Simulation summary

GGA-PBE predicts that ZrCoH2 [Cmmm] has a computed band gap of 0.00 eV.

r²SCAN predicts that hexagonal close-packed Re (+1.5% (0001) biaxial strain) has a computed band gap of 0.00 eV. In the lab, unstrained Re (P63/mmc) shows a band gap of 0 eV (a metal, no gap).

revPBE+D3(BJ) predicts that orthorhombic GeF₂ [Pnma] ((001) biaxial strain, ε∥ = +1.5%, ε⊥ = 0) has a computed band gap of 4.20 eV.

GGA-PBE predicts that HgGeSe2 [Pmn21] (-1.2% biaxial strain in the (001) plane) (remark: doubtful: it relaxed to a cell whose proportions differ from the given one's by over 8%) has a computed band gap of 0.64 eV.

HSE06@PBE gives rhombohedral ZnSiO₃ [R32] a computed band gap of 4.92 eV.

HSE06@PBE gives monoclinic SnSi₂O₆ [C2/c] (+0.5% (100) biaxial strain) a computed band gap of 5.13 eV.

PBE+U gives orthorhombic TiLi₄O₄ [Cmcm] (uniaxial [001] strain of +1%, laterally clamped) a computed band gap of 4.99 eV.

HSE06@PBE gives tetragonal ZrHfO₄ [P4̄m2] (P = 12 GPa) a computed band gap of 6.23 eV.